Calculations on Sr5Bi2Te2Se6 (No. 164) (light: sun, lifetime: 1, gap: G0W0, bands: semilocal) with a photovoltaic cell's simulation (drift-diffusion, with G0W0's gap and AMSET on r2SCAN's bands) yield a cell efficiency in sunlight of 2.58 %, an open-circuit voltage in sunlight of 0.17 V, a short-circuit current per watt in sunlight of 301 mA/W and a fill factor in sunlight of 49 %.

In experiments on LaBi (Fm-3m), the bulk modulus is 52 GPa (rock salt (B1), powder, high-pressure synchrotron XRD). Calculations on LaBi (No. 225) with r2SCAN meta-GGA yield a bulk modulus of 51 GPa.